First-principles data

1. RhBiSe [P2<sub>1</sub>3], at a pressure of 6 GPa: HSE06 calculated direct band gap 1.106 eV, median photon energy hν for optical transitions 3.030 eV
2. alpha-KrF2 [I4/mmm], at 4 GPa: r2SCAN+D3(BJ) calculated direct band gap 3.554 eV
3. tetradymite-type Sb<sub>2</sub>SeTe<sub>2</sub> [R-3m], under biaxial strain of -1% in the (11-20) plane: r2SCAN+D3(BJ) (remark: doubtful: the gap is so narrow that the bands may be crossed or inverted) calculated direct band gap 0.075 eV; vs observed: unstrained Sb2SeTe2 (R-3m): band gap = 0.34 eV (296 K, optical transmission)
4. 2H-InAgO<sub>2</sub>: r²SCAN calculated direct band gap 1.489 eV; vs observed: InAgO2 (3-layer polytype, R-3m): smallest direct gap = 3.0 eV (powder, diffuse reflectance)
5. GaVO4 [P1]: HSE06 calculated direct band gap 3.831 eV
6. Cs2CeBr6 [P-3m1], on the lattice of Cs2CeCl6: PBEsol+D3(BJ) calculated direct band gap 1.269 eV
7. AsSeF [P2<sub>1</sub>]: rMS-RPBEl calculated direct band gap 1.781 eV
8. RbMg4Bi3 [P4/mmm]: r²SCAN calculated direct band gap 1.063 eV
9. PbSnMgSe<sub>3</sub> [I4mm]: HSE06 calculated direct band gap 0.840 eV, hole effective mass m<sub>h</sub>* harmonically averaged over directions 0.207 m_0
10. calcium bismuthide [R-3c]: HSE06 calculated direct band gap 1.303 eV
11. In<sub>3</sub>Ga<sub>5</sub>As<sub>8</sub> [R3m], ordered R3m structure with 12% unlike-atom pairs: HSE06 calculated direct band gap 0.578 eV
12. VNO<sub>2</sub>F<sub>6</sub> [Cmmm]: LDA calculated direct band gap 3.309 eV
13. Cs<sub>2</sub>HgSe<sub>2</sub> [C2/m]: GW (G0W0 from HSE06) calculated direct band gap 3.594 eV; vs observed: Cs2HgSe2 (Pbam): optical gap = 3.0 eV (at an unstated temperature, by diffuse reflectance, on a powder)
14. Pb<sub>3</sub>P<sub>2</sub>Se<sub>6</sub> [P-3], +1% [1-100] uniaxial strain: HSE06 calculated direct band gap 1.877 eV, E(ε) − E(0) 0.211 meV atom⁻¹, tension-positive uniaxial stress 0.235 GPa
15. Ba<sub>2</sub>TlNbO<sub>6</sub> [R-3], uniaxially strained by +1.6% along [0001], zero transverse strain: r²SCAN calculated direct band gap 2.673 eV
16. MgSnSi2O7 [C2], on the lattice of MgTiSi2O7: sX-LDA calculated direct band gap 5.700 eV, median photon energy hν for optical transitions 13.87 eV
17. Sc2CF2 [P-3m1]: M08-SO calculated direct band gap 4.930 eV
18. Cd2Pb2Se3Te [P3m1], on the lattice of Cd2Hg2Se3Te: r²SCAN calculated direct band gap 1.624 eV
19. gamma-tellurium dioxide, applied [010]–[100] shear of +2.25%: DD-r2SCANH calculated direct band gap 5.426 eV; vs observed: unstrained TeO2 (alpha-TeO2 (paratellurite), P41212): smallest direct gap = 3.79 eV (powder, diffuse reflectance spectroscopy)
20. MgBeSe<sub>2</sub> [I-42d]: CAM-B3LYP calculated direct band gap 6.522 eV
21. Y2CuAgSe4 [Pm]: PBE0-1/3 calculated direct band gap 3.673 eV
22. C<sub>10</sub>H<sub>12</sub>N<sub>2</sub> [Cc], at a pressure of 0.5 GPa: evGW@r2SCAN calculated direct band gap 5.656 eV
23. C<sub>2</sub>H<sub>8</sub>ClN<sub>5</sub>O [P-1], -3% [001] uniaxial strain: optB86b-vdW calculated direct band gap 4.467 eV
24. monoclinic CsScH2P2O8 [P2_1/c, monoclinic], ε_[100] = +1.5%, uniaxial: HSEsol+SOC calculated direct band gap 7.041 eV